First-principles data

1. Fe2Co3Si (space group No. 164): r2SCAN site magnetic moment (max.) 3.11 μB, saturation magnetisation μ_0M_s 1.90 T, abs(P(EF)) 34 %, energy gain of the FM state over the most stable alternative spin configuration 108 meV per magnetic atom
2. Ag2W2O7 (space group P-1): HSE06 atomic volume 15 Å3/atom; vs measured: volume = 13.88 Å³/atom (diffraction)